First-principles data

[r2SCAN+rVV10] tetragonal potassium azide in I4/mcm: lattice parameter a = 6.054 Å, cell length c = 6.889 Å; vs measured: a = 6.09, c = 7.056 Å (tetragonal, 298 K)
[B3LYP] ScNi in Pm-3m: lattice parameter a = 3.176 Å; vs measured: a = 3.171 Å (CsCl type)
[r2SCAN+D3] delta-AuSn in P6₃/mmc: lattice parameter a = 4.326 Å, cell length c = 5.575 Å; vs measured: a = 4.328, c = 5.523 Å (hexagonal)
[DFT-PBEsol] orthorhombic terbium scandate in Pnma: lattice parameter a = 5.700 Å, b-axis length = 7.874 Å, cell length c = 5.407 Å; vs measured: a = 5.73, b = 7.916, c = 5.464 Å (orthorhombic perovskite, Pnma setting, powder X-ray diffraction, on the paper's own axes)
[revTPSS] orthorhombic cobalt(II) orthosilicate in Pnma: lattice parameter a = 10.230 Å, b-axis length = 5.961 Å, cell length c = 4.815 Å; vs measured: a = 10.296, b = 5.998, c = 4.781 Å (diffraction, on the paper's own axes)
[B3LYP] orthorhombic Ba₃Ho₂P₄S₁₆ in Pbcn: lattice parameter a = 19.760 Å, b-axis length = 10.575 Å, cell length c = 12.941 Å; vs measured: a = 19.088, b = 10.248, c = 12.565 Å (293 K, diffraction, on the paper's own axes)
[r2SCAN+D4] CsCl-type TiFe: lattice parameter a = 2.933 Å; vs measured: a = 2.978 Å (bcc, 298 K)
[DFT-r2SCAN] α-cadmium phosphide: lattice parameter a = 8.788 Å, cell length c = 12.341 Å; vs measured: a = 8.76, c = 12.31 Å (tetragonal)
[rev-vdW-DF2] tetragonal RhGa₃ in P4₂/mnm: lattice parameter a = 6.524 Å, cell length c = 6.647 Å; vs measured: a = 6.481, c = 6.527 Å (powder XRD)
[r2SCAN+D4] senarmontite (antimony(III) oxide): lattice parameter a = 11.149 Å; vs measured: a = 11.152 Å (senarmontite, cubic, 299 K)
[PBE+D3] rhombohedral perovskite cesium germanium triiodide: lattice parameter a = 8.332 Å, cell length c = 10.439 Å; vs measured: a = 8.358, c = 10.61 Å (293 K, diffraction)
[RPBE] orthorhombic silicon disulfide (remark: it relaxed far from the starting structure): lattice parameter a = 6.958 Å, b-axis length = 12.339 Å, cell length c = 5.627 Å; vs measured: a = 5.564 Å (structure determination, on the paper's own axes)